Simulation summary

Calculations on TiHf2O6 [P4_2/mnm] with HISS+SOC yield a theoretical widest gap near the Fermi level of 5.189 eV and a theoretical gap between filled and empty levels of 5.189 eV.
Calculations on As_N (next to 4 In) in ordered In0.5Ga0.5N [P-4m2] (sublattice concentration 1/16) with hybrid DFT (HSE06) yield a theoretical widest gap near the Fermi level of 0.533 eV and a theoretical gap between filled and empty levels of 0.533 eV. In experiments on In0.5Ga0.5N (alloy, wurtzite, P63mc), the band gap is 1.75 eV (film, 295 K, optical absorption).
Calculations on KSO4 [P-1] with DFT (r2SCAN) yield a theoretical widest gap near the Fermi level of 4.625 eV and a theoretical gap between filled and empty levels of 4.625 eV.
Calculations on Al6PAsSb4 [P1] with DFT (LDA) yield a theoretical widest gap near the Fermi level of 0.778 eV and a theoretical gap between filled and empty levels of 0.778 eV.
With hybrid DFT (HSE06), we obtain for F substituting for Cl in RbRuCl6 [R-3m] (1 in 24) a theoretical widest gap near the Fermi level of 1.801 eV, a theoretical gap between filled and empty levels of 1.801 eV, a net spin moment of the cell of 0.000 μB and a largest spin moment on one atom of 2.042 μB.
With GAM, we obtain for monoclinic In2Ge2O7 a theoretical widest gap near the Fermi level of 2.261 eV and a theoretical gap between filled and empty levels of 2.261 eV. In experiments on it, the band gap is 4.43 eV.
With TASK, we obtain for Zn substituting for Ag (site 3 of 4) in Ag2WO4 [Pnnm] (1 in 16) a theoretical widest gap near the Fermi level of 2.101 eV and a theoretical gap between filled and empty levels of 0.000 eV. In the lab, undoped Ag2WO4 (Fd-3m) shows a band gap of 3.21 eV (powder, diffuse reflectance).
Calculations on Ir substituting for Sn in kesterite Cu2ZnSnSe4 [I-4] (12.5% Ir) with hybrid DFT (HSE06) (remark: doubtful: the cells may be in different spin or electronic states, so their differences needn't come from the stated change) yield a theoretical widest gap near the Fermi level of 0.858 eV. Experiment gives undoped Cu2ZnSnSe4 (tetragonal (kesterite or stannite), I-4) a band gap of 0.93 eV (300 K, spectroscopic ellipsometry).
Calculations on Se substituting for S in RhSnS [P-1] (1 in 12) with HSE12s yield a theoretical widest gap near the Fermi level of 0.393 eV and a theoretical gap between filled and empty levels of 0.393 eV.
With r²SCAN0, we obtain for neutral V_Te in Rb2TeN2 [C2/c] (30-atom supercell) a theoretical widest gap near the Fermi level of 2.074 eV, a theoretical gap between filled and empty levels of 0.803 eV, a net spin moment of the cell of 2 μB and a largest spin moment on one atom of 0.106 μB.
With DFT (r2SCAN), we obtain for As substituting for S (site 1 of 4) in Li2CoGeS4 [Pc] (1 in 16) a theoretical widest gap near the Fermi level of 0.464 eV and a theoretical gap between filled and empty levels of 0.464 eV.
With r²SCANh+SOC, we obtain for Te_S (site 1 of 3) in ordered Cd0.5Hg0.5S0.75Se0.25 [Pm] (sublattice concentration 1/12) a theoretical widest gap near the Fermi level of 0.853 eV and a theoretical gap between filled and empty levels of 0.853 eV.
With hybrid DFT (HSE06), we obtain for Ti_Zn (site 3 of 8) in ZnS [P3m1] (sublattice concentration 1/24) (remark: doubtful) a theoretical widest gap near the Fermi level of 1.547 eV. In the lab, undoped ZnS (phase not stated) shows a band gap of 3.7 eV (0 K).
Calculations on V2CaO6 [C2/m] with hybrid DFT (HSE06) yield a theoretical widest gap near the Fermi level of 4.508 eV and a theoretical gap between filled and empty levels of 4.508 eV.
With hybrid DFT (HSE06), we obtain for Br_Te (site 3 of 3) in Ag3PTe4 [Pmn2_1] (with 6.25% bromine) (remark: doubtful) a theoretical widest gap near the Fermi level of 0.615 eV.
With hybrid DFT (HSE06), we obtain for Cl_O (next to 5 Li and 1 Ru) in RuLi3O4 [P2/c] (sublattice concentration 1/16) a theoretical widest gap near the Fermi level of 2.072 eV, a theoretical gap between filled and empty levels of 2.072 eV, a net spin moment of the cell of 1 μB and a largest spin moment on one atom of 1.736 μB.
With r²SCAN+D3(BJ), we obtain for Se substituting for S (next to 2 Ti and 1 Zr) in ZrTiS4 [C2/m] (1 in 24) a theoretical widest gap near the Fermi level of 0.537 eV and a theoretical gap between filled and empty levels of 0.537 eV.
Calculations on GeSi5 [R3] with DFT-PBEsol yield a theoretical widest gap near the Fermi level of 0.289 eV and a theoretical gap between filled and empty levels of 0.289 eV.
With hybrid DFT (HSE06), we obtain for Be substituting for Mg in MgC2 [P42/mnm] (6.25% Be) (remark: doubtful: the cell's symmetry or starting geometry may have kept it from a lower structure) a theoretical widest gap near the Fermi level of 3.733 eV and a theoretical gap between filled and empty levels of 3.733 eV.
Calculations on Be_Mg (site 1 of 2) in BiMgO3 [R3] (sublattice concentration 1/8) with DFT (r2SCAN) yield a theoretical widest gap near the Fermi level of 1.181 eV and a theoretical gap between filled and empty levels of 1.181 eV.
Calculations on ordered HfS1.5Se0.5 [P3m1] with HSE06+D3(BJ) yield a theoretical widest gap near the Fermi level of 1.364 eV and a theoretical gap between filled and empty levels of 1.364 eV.
Calculations on neutral Mn_Li (site 2 of 2) in MnAgLi2Cl6 [P1] (30-atom supercell) with DFT-PBEsol yield a theoretical widest gap near the Fermi level of 0.919 eV and a theoretical gap between filled and empty levels of 0.000 eV.
With hybrid DFT (HSE06), we obtain for Ga substituting for Mo in MoO3-II [P21/m] (1 in 8) a theoretical widest gap near the Fermi level of 3.051 eV, a theoretical gap between filled and empty levels of 3.051 eV, a net spin moment of the cell of 1 μB and a largest spin moment on one atom of 0.370 μB. Measurements on undoped MoO3 (Pnma) find an optical gap of 3.1 eV (commercial sample, approximate, optical absorption edge).
Calculations on neutral V_Li (site 5 of 5) in Li8TeSe3O16 [P2] (28-atom supercell) with DFT (LDA) (remark: doubtful: the cell, or its vacuum, may be too small for this result) yield a theoretical widest gap near the Fermi level of 1.532 eV and a theoretical gap between filled and empty levels of 0.616 eV.